{"compound": "orthorhombic mercury dichloride (HgCl₂)", "space_group": "Pnma", "method": "PBE0", "remark": "it relaxed far from the starting structure", "E_f [eV atom⁻¹]": -0.75, "experiment": "formation enthalpy -224.3 kJ/mol, or -0.7749 eV/atom (298.15 K)"}
{"compound": "P-phase NaNbO3", "space_group": "Pbcm", "method": "B3LYP", "E_f [eV atom⁻¹]": -2.77, "experiment": "formation enthalpy -1299 kJ/mol (orthorhombic perovskite, powder, 298 K, oxide melt solution calorimetry with thermochemical cycle)"}
{"compound": "B1 barium selenide", "method": "r²SCANh", "E_f [eV atom⁻¹]": -2.44, "experiment": "formation enthalpy -364 kJ/mol (cubic)"}
{"compound": "MgAgAs-type ErPdSb", "method": "HSE06+D3", "E_f [eV atom⁻¹]": -1.37}
{"compound": "trigonal titanium dibromide (TiBr₂)", "space_group": "P-3m1", "method": "HSE06+D3", "E_f [eV atom⁻¹]": -1.42, "experiment": "formation enthalpy -398 kJ/mol (CdI2 type)"}
{"compound": "orthorhombic Cs₂CdGe₃Se₈", "space_group": "P2₁2₁2₁", "method": "rev-vdW-DF2", "E_f [eV atom⁻¹]": -0.62}
{"compound": "B20 manganese monosilicide", "space_group": "P2₁3", "method": "DFT (r2SCAN)", "E_f [eV atom⁻¹]": -0.32, "experiment": "formation enthalpy -58.62 kJ/mol"}
{"compound": "perovskite potassium magnesium trifluoride", "method": "revPBE", "E_f [eV atom⁻¹]": -3.15}
{"compound": "calcite-type ferrous carbonate", "method": "BEEF-vdW, with its ensemble's spread", "E_f [eV atom⁻¹]": -1.22, "experiment": "formation enthalpy -740.57 kJ/mol (siderite, 298 K)"}
{"compound": "antifluorite dirubidium oxide", "method": "optB86b-vdW", "E_f [eV atom⁻¹]": -1.10, "experiment": "formation enthalpy -339 kJ/mol (298 K)"}
{"compound": "body-centered cubic silver(I) phosphate", "method": "LAK", "E_f [eV atom⁻¹]": -1.39, "experiment": "formation enthalpy -1005 kJ/mol (298 K)"}
{"compound": "B2 NiGa", "space_group": "Pm-3m", "method": "vdW-DF-cx", "E_f [eV atom⁻¹]": -0.39, "experiment": "formation enthalpy -89.81 kJ/mol (powder, 298 K, direct synthesis calorimetry)"}
{"compound": "tetragonal HfAg", "space_group": "P4/nmm", "method": "HSE06, corrected for spin-orbit coupling", "E_f [eV atom⁻¹]": -0.11}
{"compound": "monoclinic GdCd₄O(BO₃)₃", "space_group": "Cm", "method": "optB86b-vdW", "E_f [eV atom⁻¹]": -2.14}
{"compound": "monoclinic Pb₂VO₂(SeO₃)₂Cl", "space_group": "P2₁", "method": "r²SCAN+D3", "E_f [eV atom⁻¹]": -1.49}
{"compound": "orthorhombic magnesium orthoborate (Mg₃(BO₃)₂)", "space_group": "Pnnm", "method": "hybrid DFT (HSE06)", "E_f [eV atom⁻¹]": -2.76}
{"compound": "T′-phase neodymium cuprate", "method": "PBE+D3", "E_f [eV atom⁻¹]": -2.59}
{"compound": "monoclinic KInSe₂", "space_group": "C2/c", "method": "DFT (r2SCAN)", "E_f [eV atom⁻¹]": -1.11}
{"compound": "L12 TiRh₃", "method": "r²SCAN+rVV10", "E_f [eV atom⁻¹]": -0.67}
{"compound": "L10 iron platinum", "space_group": "P4/mmm", "method": "DFT-PBEsol", "E_f [eV atom⁻¹]": -0.19, "experiment": "formation enthalpy -45.9 kJ/mol (give or take 0.02)"}
{"compound": "orthorhombic K₄Nb₂S₁₁", "space_group": "Pca2₁", "method": "PBE+D3", "E_f [eV atom⁻¹]": -0.96}
{"compound": "double perovskite barium nickel tungstate", "method": "r²SCAN+rVV10", "E_f [eV atom⁻¹]": -2.69}
{"compound": "monoclinic NaBa₂Cu₃S₅", "space_group": "C2/m", "method": "BEEF-vdW", "E_f [eV atom⁻¹]": -1.05}
{"compound": "CaCu5-type lanthanum pentanickel", "method": "revPBE+D3", "E_f [eV atom⁻¹]": -0.24, "experiment": "formation enthalpy -158.9 kJ/mol, or -0.2745 eV/atom (298 K)"}
{"compound": "chalcopyrite AgGaS2", "space_group": "I-42d", "method": "hybrid DFT (HSE06)", "E_f [eV atom⁻¹]": -0.64, "experiment": "formation enthalpy -302.8 kJ/mol (298 K, EMF)"}
{"compound": "triclinic niobium pentaiodide (NbI₅)", "space_group": "P-1", "method": "vdW-DF3-opt2", "E_f [eV atom⁻¹]": -0.43, "experiment": "NbI5 (phase not stated): formation enthalpy -270.7 kJ/mol (298 K)"}
{"compound": "δ-TaN", "space_group": "Fm-3m", "method": "RPBE", "E_f [eV atom⁻¹]": -0.64, "experiment": "TaN (phase not stated): formation enthalpy -58.2 kcal/mol (298 K)"}
{"compound": "cubic nickel chromite", "method": "r²SCAN+rVV10", "E_f [eV atom⁻¹]": -2.08, "experiment": "formation enthalpy -1375.7 kJ/mol (cubic, 298 K)"}
{"compound": "tetragonal lanthanum copper oxytelluride (LaCuOTe)", "space_group": "P4/nmm", "method": "r²SCAN+rVV10, corrected for spin-orbit coupling", "E_f [eV atom⁻¹]": -2.10}
{"compound": "Mn2SiO4", "space_group": "Pnma", "method": "RPBE", "E_f [eV atom⁻¹]": -1.88, "experiment": "formation enthalpy -1730.5 kJ/mol (298 K)"}
{"compound": "delafossite copper gallium oxide", "space_group": "R-3m", "method": "vdW-DF-cx", "E_f [eV atom⁻¹]": -1.40}
{"compound": "tetragonal HoAu₂", "space_group": "I4/mmm", "method": "LAK", "E_f [eV atom⁻¹]": -0.88}